First-principles data

| crystal | space group | system | experiment | functional | remark | magnetic moment [μB/atom] |
|---|---|---|---|---|---|---|
| Sr2RuSnO6 | C2/m | +2% biaxial strain in the (100) plane | - | DFT (PBE) | - | 0.20 |
| ReFe2Si | Fm-3m | - | - | DFT (r2SCAN) | - | 0.71 |
| Ni7Co2Fe3 | P-4m2, No. 115 | +2.4% isotropic strain within the (001) plane | - | DFT (PBEsol) | - | 1.33 |
| CoNbSi2 | Pmmm | on the lattice of CoVSi2 | - | DFT (PBE) | - | 0.00 |
| NiFe | R-3m | - | Fe0.5Ni0.5 (alloy, Fm-3m): saturation moment per atom 1.69 μB (experimental value quoted from Swartzendruber et al.) | MS2 | - | 1.68 |
| BiCo3InS2 | R-3m, No. 166 | +3% isotropic strain within the (0001) plane | - | revTPSS | - | 0.14 |
| MnLa2SiO6 | P-1, No. 2 | - | - | PW91 | not the ground state | 0.50 |
| ZnMn | Pm-3m, No. 221 | - | - | RPBE | not the ground state | 1.55 |
| iron triantimonide (FeSb3) | Im-3, No. 204 | - | - | DFT (r2SCAN) | - | 0.25 |
| RhCo5 | Pmm2, No. 25 | - | - | DFT (r2SCAN) | - | 1.64 |
| SnHfAl2Cu2O8 | Imm2, No. 44 | - | - | DFT (PBEsol) | - | 0.03 |
| Co3Ta | Pm-3m, No. 221 | using the TaRu3 cell parameters | - | DFT-LDA | - | 0.45 |
| ordered Ge0.5Si0.5CrS3 | R3, No. 146 | - | - | revPBE | not the ground state | 0.60 |
| Ni3LiO2F6 | P21/c, No. 14 | - | - | PBE+U | - | 0.58 |
| half-Heusler MnPtSn | F-43m | at 3 GPa | MnPtSn (C1b, F-43m) at ambient pressure: saturation moment per atom 1.17 μB | PW91 | - | 1.15 |
| RhFeBaSi9 | C2/c, No. 15 | - | - | DFT (PBE) | - | 0.00 |
| MnCdO2 | Pmmm, No. 47 | - | - | DFT (PBE) | - | 0.00 |
| CrOCl | - | sheet, +2.4% biaxial strain in its plane | - | RPBE+U | - | 1.00 |
| NiPtCoCu | Pmmm, No. 47 | - | - | DFT (PBE) | - | 0.67 |
| fcc cobalt metal | - | - | saturation moment per atom 1.7 μB (fcc, bulk phase value) | revPBE | - | 1.62 |
| W2NiFeO8 | C2/m, No. 12 | - | - | PBE+U | - | 0.50 |
| Co3MgO4 | P2/m, No. 10 | - | - | DFT (PBEsol) | - | 0.00 |
| Cr4AlPbC2 | P-6m2 | - | - | DFT-LDA | - | 0.30 |
| Mo4GdRb5O16 | P2/m, No. 10 | - | - | PBE+U | - | 0.27 |